DFT results

r2SCAN run on Hf2CP (space group No. 160) finished: average DOS within approximately ±0.2 eV of the Fermi level = 0.459 states/eV per atom, average Fermi velocity = 4.086 10⁵ m/s, unscreened plasma energy averaged over polarisation directions = 3.579 eV, ωp (basal plane) = 3.257 eV, bare c-axis plasma frequency ωp,c = 4.148 eV, directionally averaged resistivity–mean free path product = 17.30 10⁻¹⁶ Ω m²
PW91 run on L10 TiGa (space group P4/mmm) finished: average DOS within approximately ±0.2 eV of the Fermi level = 0.718 states/eV per atom, average Fermi velocity = 4.206 10⁵ m/s
LDA run on B2 YTl finished: average DOS within approximately ±0.2 eV of the Fermi level = 0.661 states/eV per atom, average Fermi velocity = 3.434 10⁵ m/s, Voigt–Reuss–Hill shear modulus = 21.21 GPa, modulus of elasticity (Hill average) = 57.76 GPa, elastic stiffness c11 = 80.14 GPa, elastic stiffness c12 = 64.47 GPa
revPBE+SOC run on diamond cubic tin, -1% uniaxial deformation along [111] finished: average DOS within approximately ±0.2 eV of the Fermi level = 0.062 states/eV per atom
PBEsol run on rock-salt yttrium monoselenide finished: average DOS within approximately ±0.2 eV of the Fermi level = 0.490 states/eV per atom, average Fermi velocity = 8.539 10⁵ m/s, Voigt–Reuss–Hill shear modulus = 36.07 GPa, modulus of elasticity (Hill average) = 95.15 GPa, elastic stiffness c11 = 222.9 GPa, elastic stiffness c12 = 20.04 GPa
PBEsol run on LaAl2Ge2 (space group No. 164), +1% uniaxial deformation along [0001] finished: average DOS within approximately ±0.2 eV of the Fermi level = 0.371 states/eV per atom, unscreened plasma energy averaged over polarisation directions = 4.381 eV, ωp (basal plane) = 5.139 eV, bare c-axis plasma frequency ωp,c = 2.178 eV, directionally averaged resistivity–mean free path product = 17.61 10⁻¹⁶ Ω m², ρλ perpendicular to the c-axis = 13.11 10⁻¹⁶ Ω m²
PBEsol run on D022 TiAl3 (space group I4/mmm) finished: average DOS within approximately ±0.2 eV of the Fermi level = 0.433 states/eV per atom, average Fermi velocity = 4.627 10⁵ m/s, Voigt–Reuss–Hill shear modulus = 92.61 GPa, modulus of elasticity (Hill average) = 217.7 GPa, elastic stiffness c11 = 202.6 GPa, elastic stiffness c12 = 88.79 GPa [measured: shear modulus 93 GPa (tI8, polycrystal, average of single-crystal constants), Young's modulus 215 GPa, C11 217.7 GPa (tetragonal, single crystal), C12 57.7 GPa (tetragonal, single crystal)]
PBEsol run on LaB6 (lanthanum hexaboride) (space group No. 221), +3% uniaxial deformation along [001] finished: average DOS within approximately ±0.2 eV of the Fermi level = 0.136 states/eV per atom, energy difference ΔE with respect to the unstrained lattice = 12.89 meV/atom, stress along the uniaxial loading direction (positive for tension) = 13.41 GPa
PBEsol run on WSiC2 (space group No. 160) finished: average DOS within approximately ±0.2 eV of the Fermi level = 0.395 states/eV per atom, average Fermi velocity = 3.445 10⁵ m/s, Voigt–Reuss–Hill shear modulus = 114.8 GPa, modulus of elasticity (Hill average) = 295.9 GPa, elastic stiffness c11 = 429.6 GPa, elastic stiffness c12 = 139.5 GPa
r2SCAN run on Sr2PdS3 (space group No. 71) finished: average DOS within approximately ±0.2 eV of the Fermi level = 0.286 states/eV per atom
r2SCAN run on Sr2CuO3 (distrontium cuprate) (space group No. 71), fixed Sr2PdO3 cell finished: average DOS within approximately ±0.2 eV of the Fermi level = 0.119 states/eV per atom
PBEsol run on cubic antiperovskite Ni3ZnN finished: average DOS within approximately ±0.2 eV of the Fermi level = 0.635 states/eV per atom, unscreened plasma energy averaged over polarisation directions = 3.564 eV, directionally averaged resistivity–mean free path product = 12.97 10⁻¹⁶ Ω m²
LDA run on L21 ScPd2Al finished: average DOS within approximately ±0.2 eV of the Fermi level = 0.464 states/eV per atom, average Fermi velocity = 6.350 10⁵ m/s
LDA run on Ba (space group Im-3m), -1.2% uniaxial strain along [111] finished: average DOS within approximately ±0.2 eV of the Fermi level = 1.224 states/eV per atom, average Fermi velocity = 3.956 10⁵ m/s, unscreened plasma energy averaged over polarisation directions = 3.558 eV, ωp (basal plane) = 3.581 eV, bare c-axis plasma frequency ωp,c = 3.511 eV, directionally averaged resistivity–mean free path product = 20.41 10⁻¹⁶ Ω m²
PBE run on Mo (molybdenum) finished: average DOS within approximately ±0.2 eV of the Fermi level = 0.615 states/eV per atom, average Fermi velocity = 8.009 10⁵ m/s, unscreened plasma energy averaged over polarisation directions = 8.586 eV, directionally averaged resistivity–mean free path product = 6.017 10⁻¹⁶ Ω m² [measured: plasma energy 5.78 eV (from infrared Drude fit, optical); Mo (Im-3m): product of resistivity and mean free path 7.7 10⁻¹⁶ Ω m² (film, 295 K, by Fuchs' model, Fuchs-Sondheimer fit of resistivity against thickness)]
PBEsol run on VNbCP (space group No. 160) finished: average DOS within approximately ±0.2 eV of the Fermi level = 0.579 states/eV per atom, average Fermi velocity = 3.497 10⁵ m/s, Voigt–Reuss–Hill shear modulus = 112.6 GPa, modulus of elasticity (Hill average) = 289.8 GPa, elastic stiffness c11 = 369.3 GPa, elastic stiffness c12 = 117.9 GPa
PBEsol run on Re (rhenium) (space group No. 225) finished: average DOS within approximately ±0.2 eV of the Fermi level = 0.837 states/eV per atom, average Fermi velocity = 7.428 10⁵ m/s, unscreened plasma energy averaged over polarisation directions = 9.672 eV, directionally averaged resistivity–mean free path product = 4.444 10⁻¹⁶ Ω m², ΔE vs. HCP = 67.38 meV/atom
r2SCAN run on fcc titanium, biaxial ε∥ = +1.6%, (111) plane finished: average DOS within approximately ±0.2 eV of the Fermi level = 1.592 states/eV per atom, average Fermi velocity = 3.388 10⁵ m/s, unscreened plasma energy averaged over polarisation directions = 5.475 eV, ωp (basal plane) = 5.506 eV, bare c-axis plasma frequency ωp,c = 5.411 eV, directionally averaged resistivity–mean free path product = 6.164 10⁻¹⁶ Ω m² [measured: unstrained Ti (P63/mmc): plasma energy 2.52 eV (Drude fit by eye to infrared optical constants)]
PBE run on AlB2-type VB2 (space group P6/mmm) finished: average DOS within approximately ±0.2 eV of the Fermi level = 0.418 states/eV per atom, average Fermi velocity = 4.830 10⁵ m/s
PBEsol run on Pd2In3 (space group No. 164) finished: average DOS within approximately ±0.2 eV of the Fermi level = 0.285 states/eV per atom, unscreened plasma energy averaged over polarisation directions = 5.673 eV, ωp (basal plane) = 6.069 eV, bare c-axis plasma frequency ωp,c = 4.784 eV, directionally averaged resistivity–mean free path product = 14.56 10⁻¹⁶ Ω m², ρλ perpendicular to the c-axis = 13.03 10⁻¹⁶ Ω m²
r2SCAN run on fluorite-type LaH2 (space group Fm-3m) finished: average DOS within approximately ±0.2 eV of the Fermi level = 0.305 states/eV per atom, average Fermi velocity = 5.327 10⁵ m/s, unscreened plasma energy averaged over polarisation directions = 3.975 eV, directionally averaged resistivity–mean free path product = 17.31 10⁻¹⁶ Ω m² [measured: LaH2 (Fm-3m): plasma energy 3.88 eV (film, ellipsometry)]
PBEsol+SOC run on hcp osmium, +1.6% equibiaxial strain in (0001), other strain components zero finished: average DOS within approximately ±0.2 eV of the Fermi level = 0.631 states/eV per atom, average Fermi velocity = 7.249 10⁵ m/s
PBEsol run on rock-salt yttrium monosulfide (space group No. 225), at 1 GPa finished: average DOS within approximately ±0.2 eV of the Fermi level = 0.432 states/eV per atom, average Fermi velocity = 9.112 10⁵ m/s, Voigt–Reuss–Hill shear modulus = 50.97 GPa, modulus of elasticity (Hill average) = 132.2 GPa, elastic stiffness c11 = 274.7 GPa, elastic stiffness c12 = 25.36 GPa [measured: YS (Fm-3m) at ambient pressure: Young's modulus 125.5 GPa (single crystal, isotropic average of ultrasonic single-crystal elastic constants), C11 250 GPa, C12 20 GPa; YS (NaCl type, Fm-3m) at ambient pressure: shear modulus 48.88 GPa (polycrystal)]
r2SCAN run on RhAgCu2 (space group P4/mmm) finished: average DOS within approximately ±0.2 eV of the Fermi level = 0.585 states/eV per atom, average Fermi velocity = 4.771 10⁵ m/s, Voigt–Reuss–Hill shear modulus = 44.69 GPa, modulus of elasticity (Hill average) = 123.2 GPa, elastic stiffness c11 = 284.2 GPa, elastic stiffness c12 = 61.82 GPa